Calculated properties

compound, symmetry, system, expt., theory, remark, result
zincblende AlAs, "F4̄3m, no. 216", at 2 GPa, AlAs (F-43m) at ambient pressure: volume 22.67 Å³/atom (diffraction), PBEsol, -, volume 22.3 Å3/atom
rocksalt CaTe, "Fm3̄m, no. 225", -1% biaxial strain in the (111) plane, -, TPSS, -, strain energy 1.533 meV per atom; average in-plane stress (tensile positive) -0.689 GPa
Cd₂MgTe₃, "I4̄m2, no. 119", -, -, LDA, -, volume 33.1 Å3/atom
HfBa₂O₄, "I4/mmm, no. 139", -, -, mBJ, -, theoretical Eg^dir 5.103 eV
hcp Ag, -, at 3 GPa, -, EAM (force field), without LO-TO splitting, highest Γ-point phonon frequency 185 cm-1
TaWMoRu, F-43m, -, -, PBEsol, -, intrinsic resistivity at 300 K 40.6 μΩ-cm
zircon-type CrCaO₄, -, -, -, PBEsol, without LO-TO splitting, highest Γ-point phonon frequency 942 cm-1
Cu, Fm-3m, -, Debye temperature 343 K (compiled low-temperature limit), LDA, -, θD from elastic constants 406.6 K
Sr₂SeS, "P4/mmm, no. 123", -, -, PET-OMAD-S (machine-learned potential), -, volume 28.2 Å3/atom
α-Ca, -, -1% biaxial strain in the (111) plane, -, r2SCAN, doubtful, EPC constant λ 0.125
6H-SiC, P63mc, started as P63mc (form 1), "volume 10.36 Å³/atom (6-layer polytype, diffraction)", PET-OMAD-S (machine-learned potential), -, volume 10.3 Å3/atom
HfTiCP, "P3m1, no. 156", -, -, revTPSS, -, electronic DOS in a window of about ±0.2 eV centered on the Fermi energy 0.580 states/eV per atom; average electron speed at the Fermi level 3.004 10⁵ m/s